Calculated properties

1. VMo2TaC4 (R3m): PET-OMAD-S (machine-learned potential) bulk elastic modulus 311 GPa
2. InGa2Sb3 (P63mc): SevenNet-l3i5+D3(BJ) (machine-learned potential) bulk elastic modulus 38 GPa
3. ordered Si0.5Ge0.5O2 (I-4m2): rigid-ion Morse (force field) bulk elastic modulus 252 GPa
4. simple cubic Bi: rSCAN bulk elastic modulus 49 GPa [experiment: Bi (R-3m): bulk modulus = 30 GPa]
5. Zr2CoAuSn2 (R3m): MACE-MPA-0 (machine-learned potential) bulk elastic modulus 123 GPa
6. Co3PtSi4 (R3): MACE-MPA-0 (machine-learned potential) bulk elastic modulus 229 GPa
7. ordered Cd0.5Mg0.5Cl2 (C2/m): PET-OMAD-S+D3(BJ) (machine-learned potential) bulk elastic modulus 25 GPa
8. In3BP4 (P-43m): PBEsol+D3(BJ) bulk elastic modulus 85 GPa
9. rutile GeO2 (P42/mnm): DFT-PBEsol bulk elastic modulus 231 GPa [experiment: bulk modulus = 250 GPa (rutile type)]
10. zinc blende MgO: MACE-MPA-0 (machine-learned potential) bulk elastic modulus 114 GPa [experiment: MgO (periclase, Fm-3m): bulk modulus = 159.9 GPa (single crystal, 298 K, isothermal, ultrasonic interferometry)]
11. Al8P3As2Sb3 (P3m1): PET-MAD-S 1.6 (machine-learned potential) bulk elastic modulus 65 GPa
12. Mg5Zn2O7 (C2/m): DFT-PBEsol bulk elastic modulus 165 GPa
13. MnSe (P63/mmc): DFT-r2SCAN bulk elastic modulus 67 GPa
14. alpha-GeTe: rVV10 bulk elastic modulus 33 GPa [experiment: bulk modulus = 36.7 GPa (resonant ultrasound spectroscopy at room temperature)]
15. rock-salt GeSe (Fm-3m): DFT-r2SCAN bulk elastic modulus 60 GPa [experiment: GeSe (Pnma): bulk modulus = 37.9 GPa]
16. Mn3FeNi12 (P4/mmm): SevenNet-l3i5 (machine-learned potential) bulk elastic modulus 182 GPa
17. CaSc2Si2O8 (P-3c1): MACE-MPA-0 (machine-learned potential) bulk elastic modulus 78 GPa
18. Na (Im-3m): DFT-PBEsol bulk elastic modulus 8 GPa [experiment: bulk modulus = 6.8 GPa (experimental value quoted from Kittel's table)]
19. TiMoRu2 (P4/mmm): MACE-MPA-0 (machine-learned potential) bulk elastic modulus 261 GPa
20. LiBiO2 (R-3m): PBE+D3(BJ) (remark: doubtful: the cell is unstable against strain in DFT) bulk elastic modulus 74 GPa
21. Ga2TeSe (R3m): PBE+D3(BJ) bulk elastic modulus 29 GPa
22. ordered In0.75Ga0.25P0.25Sb0.75 (Pmm2): PET-OMAD-S (machine-learned potential) bulk elastic modulus 47 GPa
23. zinc blende ZnS: DFT-PBE bulk elastic modulus 70 GPa [experiment: bulk modulus = 78 GPa (cubic, polycrystal, 293 K, isotropic average from single-crystal data)]
24. CuPt-ordered InP0.5As0.5: MACE-MPA-0+D3(BJ) (machine-learned potential) bulk elastic modulus 65 GPa
25. Al2Ni (Fm-3m), on the lattice of Al2Cu: DFT-PBEsol bulk elastic modulus 96 GPa
26. Sc4GaN5 (I4/mmm): SevenNet-l3i5 (machine-learned potential) bulk elastic modulus 198 GPa
27. PtAgCuIn (Pmmm): SevenNet-l3i5 (machine-learned potential) bulk elastic modulus 126 GPa
28. NiCo2Si2 (P3m1): MACE-MPA-0 (machine-learned potential) bulk elastic modulus 193 GPa
29. SnTiSi2O8 (I-4m2): rigid-ion Morse (force field) bulk elastic modulus 217 GPa
30. δ-YH2 (Fm-3m): PET-MAD-S 1.6 (machine-learned potential) bulk elastic modulus 71 GPa [experiment: bulk modulus = 86.4 GPa]
31. RuSe2 (P-3m1): DFT (LDA) bulk elastic modulus 80 GPa
32. BaBi2Pb (P4/mmm): r2SCAN+rVV10 bulk elastic modulus 42 GPa